{"formula": "HfPdSi", "sg": "Pnma, #62", "case": "P = 5 GPa", "xc": "DFT-PBE", "unit-cell edge length a [angstrom]": 6.534, "b [angstrom]": 3.857, "length of lattice vector c [angstrom]": 7.547, "mass density [g/cm3]": 10.93, "mean nearest-neighbor separation [angstrom]": 2.554, "shortest Pd–neighbor distance in the first coordination shell [angstrom]": 2.472, "expt.": "HfPdSi (Pnma): a = 6.57, b = 3.874, c = 7.565 Å (diffraction, on the paper's own axes)"}
{"formula": "Na2TaNbO6", "sg": "R3, #146", "case": "under uniaxial strain of -0.75% in the [0001] direction", "xc": "DFT-PBE", "unit-cell edge length a [angstrom]": 5.558, "length of lattice vector c [angstrom]": 13.72, "mass density [g/cm3]": 5.646, "mean nearest-neighbor separation [angstrom]": 2.027, "distance from Na to its farthest first-shell neighbor [angstrom]": 2.610, "mean lateral strain ε_lat [%]": 0.174}
{"formula": "Nb2CoC2", "sg": "P4/mbm", "xc": "DFT-PBE", "unit-cell edge length a [angstrom]": 5.747, "length of lattice vector c [angstrom]": 3.242}
{"formula": "Ta2NbN3", "sg": "Imm2, #44", "case": "ε_biax = +2.4% in the (001) plane", "xc": "DFT-r2SCAN", "unit-cell edge length a [angstrom]": 5.968, "b [angstrom]": 9.250, "length of lattice vector c [angstrom]": 5.132, "mass density [g/cm3]": 11.65, "mean nearest-neighbor separation [angstrom]": 2.086, "shortest Ta–neighbor distance in the first coordination shell [angstrom]": 2.022}